Calculated properties

AlBN$_{2}$ (11$\bar{2}$0) in R3m, 5.7-Å-thick slab by DFT (r2SCAN) (remark: doubtful: the cells may differ in a second way, such as a distortion that only some of them made, so their differences needn't come from the stated change) -> computed band gap 3.17 eV
rock-salt NaBr (110) in Fm$\bar{3}$m, 6.3-Å-thick slab by DFT (PBEsol) -> computed band gap 3.46 eV [experiment: bulk NaBr (Fm-3m): band gap 7.1 eV]
BiBaLi in P$\bar{6}$2m by DFT (PBEsol) -> computed band gap 0.45 eV
Sn$_{2}$NbZr$_{2}$Ta$_{3}$ in Pm by DFT (PBEsol) -> computed band gap 0.00 eV
romarchite (SnO), sheet, 3 layers thick by PBE+D3(BJ) -> computed band gap 0.50 eV [experiment: SnO (P4/nmm): optical gap 4.2 eV (nanostructure, 1 layer, electron energy-loss onset)]
GaInN$_{2}$ in P$\bar{4}$m2 by mBJ -> computed band gap 1.42 eV [experiment: In0.5Ga0.5N (alloy, wurtzite, P63mc): band gap 1.75 eV (film, 295 K, optical absorption)]
sphalerite ZnTe (110), 10.9-Å-thick slab by DFT-LDA -> computed band gap 1.44 eV [experiment: bulk ZnTe (F-43m): band gap 2.39 eV (2 K)]
B2 AgSc (110) in Pm$\bar{3}$m, 7.2-Å-thick slab by PW91 -> computed band gap 0.00 eV
alpha-Ge (111), film thickness: 16.4 Å, termination: H by DFT (r2SCAN) -> computed band gap 0.59 eV
SrSi (100) in Cmcm, 4.7-Å-thick slab by rev-vdW-DF2 -> computed band gap 0.00 eV
TiHfO$_{4}$ (010) in P2/c, 11.2-Å-thick slab by hybrid DFT (HSE06) -> computed band gap 4.85 eV [experiment: TiHfO4 (orthorhombic, Pbcn): optical gap 3.42 eV (film, annealed, indirect allowed transition, XPS Hf:Ti 0.38:0.62, optical absorption)]
Ba2SnTiO6 in Fm-3m by HSEsol -> computed band gap 4.16 eV
Sn2SeS3 in P-3m1 by r2SCAN+D3(BJ) -> computed band gap 1.52 eV
GeSiO$_{4}$ (010) in P2$_{1}$/c, 8.6-Å-thick slab by HSE06@PBE -> computed band gap 4.85 eV
GaIn$_{2}$As$_{2}$Sb in Imm2 by HSE06+D3(BJ) -> computed band gap 0.50 eV
Sn$_{4}$Ni$_{3}$ (001) in C2/m, 14.9-Å-thick slab by DFT-LDA -> computed band gap 0.00 eV [experiment: bulk Sn4Ni3 (C2/m): band gap 0 eV (metallic, no gap)]
AlInS$_{3}$ in R3c by HSE06+D3(BJ) -> computed band gap 2.40 eV
epsilon-GaSe by HSE06@PBE -> computed band gap 1.53 eV [experiment: band gap 2.03 eV (300 K, quoted from Bube 1960)]
Al$_{3}$GaAs$_{3}$Sb (010) in Cm, 8.1-Å-thick slab by PBE+D3(BJ) -> computed band gap 0.96 eV
ZrHfSi$_{2}$ (100) in P2$_{1}$/m, 15.9-Å-thick slab by optB88-vdW -> computed band gap 0.00 eV
ferroelectric NaNO$_{2}$ by DFT (PBE) -> computed band gap 2.39 eV [experiment: optical gap 3.14 eV (293.15 K, optical absorption edge)]
Sr$_{2}$N (11$\bar{2}$0) in R$\bar{3}$m, 3.8-Å-thick slab by DFT-LDA -> computed band gap 0.00 eV
WSe$_{2}$, sheet by HSE06+D3(BJ)-ATM -> computed band gap 2.19 eV
LiAgF2 in Pmn21 by WC -> computed band gap 1.14 eV
Hf$_{3}$Se$_{5}$S in P31m, sheet, 1-layer slab by rev-vdW-DF2 -> computed band gap 0.71 eV
RhPb2 in I4/mcm, (101) surface, 8.8 Å film by DFT (PBEsol) -> computed band gap 0.00 eV [experiment: bulk RhPb2 (C16, I4/mcm): band gap 0 eV (a metal, no gap)]
NaLiZn3Te4 in P-43m by hybrid DFT (HSE06) -> computed band gap 2.21 eV
ZrHfO$_{4}$ (010) in P2$_{1}$/m, 7.2-Å-thick slab by PBE0@PBE -> computed band gap 6.19 eV
MgGeN$_{2}$ in P3m1 by PBEsol+D3 (remark: doubtful: the gap is so narrow that the bands may be crossed or inverted) -> computed band gap 0.09 eV [experiment: MgGeN2 (Pna21): band gap 4.28 eV (film, optical transmittance)]
beta-Ge$_{3}$N$_{4}$ (0001), 6.2-Å-thick slab by HSE06@PBE -> computed band gap 2.11 eV
Ta2O5 in Cmmm, (010) surface, 6.5 Å film by DFT (r2SCAN) -> computed band gap 2.38 eV [experiment: bulk Ta2O5 (Amm2): band gap 4.0 eV (powder, diffuse reflectance)]
Zn$_{3}$MgO$_{4}$ in Pm$\bar{3}$m by GLLB-SC -> computed band gap 2.41 eV [experiment: Zn3MgO4 (alloy, P63mc): band gap 3.83 eV (film, optical absorption)]